Crystal  Symmetry  Case  measured  Method  Cell volume per atom [Å3/atom]
tetragonal LaRh2Si2  I4/mmm, tetragonal  -  -  HSE06  17.4
Pb3HfTiMnO9  P3m1  -  -  PBEsol  12.3
monoclinic Li2Ge2Se3  C2/m, monoclinic  -  -  PET-MAD-S 1.6 (machine-learned potential)  23.5
SrMg3SiN4  Cm  -  SrMg3SiN4 (I41/a): volume 12.40 Å³/atom (293 K, diffraction)  PBEsol  12.6
Ba2BiSbO6  R-3  +1% biaxial strain in the (0001) plane  unstrained Ba2BiSbO6 (R-3): volume 15.66 Å³/atom (diffraction)  vdW-DF2  17.2
cubic Li6PO5Br  F-43m, cubic  -  -  LDA  10.3
monoclinic C16H11BrO  P21/c, monoclinic  pressure: 1 GPa  C16H11BrO (P21/c) at ambient pressure: volume 10.64 Å³/atom (153 K, diffraction)  r2SCAN+D3(BJ)  9.6
tetragonal Mo2Au  I4/mmm, tetragonal  pressure: 15 GPa  -  mBEEF  14.9
orthorhombic NbCo  Pnma, orthorhombic  -  -  HISS  13.6
Fe4CoAl5  P4/mmm  -  -  MACE-MPA-0 (machine-learned potential)  11.6
stannite BeCu2SnS4  -  -  -  B3LYP  19.5
cubic ZrRuFeSn  P-43m, cubic  -  -  r²SCAN  15.8
Mg4HgTe5  R-3m  at 1 GPa  -  PBEsol  25.7
orthorhombic C2Cl4N3P  Cmcm, orthorhombic  -1.5% (010) biaxial strain  -  LDA  17.4
orthorhombic Nb3W3Mo2  Cmm2, orthorhombic  uniaxial strain ε = +2% along [100]  -  PBEsol  16.3
tetragonal Ti2Cu2GeSiSb2  P-4m2, tetragonal  -  -  HSE06  16.8